Calculated properties

formula	symmetry	system	functional	remark	result	experiment
LaGa2	P6/mmm, #191	-	PBE	-	volume 24 Å³ per atom	volume = 23.72 Å³/atom (293 K, diffraction)
Ba3Sc2S6	I4/mmm	-	PBEsol	-	lattice constant a 4.898 Å; lattice constant c 24.70 Å; density 3.890 g/cm³; mean distance to the nearest neighbour 2.625 Å; mean distance from Ba to its 8 nearest neighbours 3.317 Å	-
YSc2InN4	I-4m2	under -0.75% of biaxial strain in the (001) plane	LDA	-	theoretical widest gap near the Fermi level 0.640 eV; theoretical gap between filled and empty levels 0.640 eV	-
quartz (silica)	P3_221, #154	(0001) face, 5.5 Å film	LDA	doubtful: it includes the strain energy of another functional's geometry	surface energy 2.6 J/m²	SiO2 (quartz, P3121): mean surface energy = 0.78 J/m² (powder)
palladium diselenide (010)	Pa-3, #205	12.5 Å film	PBE	doubtful: it includes the strain energy of another functional's geometry	surface energy 0.1 J/m²	-
Hf4PtCd (100)	C2/m, #12	11.5 Å film	PBEsol	doubtful: it includes the strain energy of another functional's geometry	surface energy 2.7 J/m²	-
CaCu5-type YCo5	-	zinc incorporated on the cobalt sublattice (6-fold site), 10% Zn	r2SCAN	-	density of states within about 0.4 eV of the Fermi level 0.893 states/eV per atom; spin polarisation near the Fermi level -61.83 %; net spin moment of the cell 13.65 μB; largest spin moment on one atom 1.868 μB	-
β-silicon nitride	-	boron incorporated on the silicon sublattice, 1 in 12	PBE	doubtful: it includes the strain energy of another functional's geometry	substitution energy 2.2 eV	-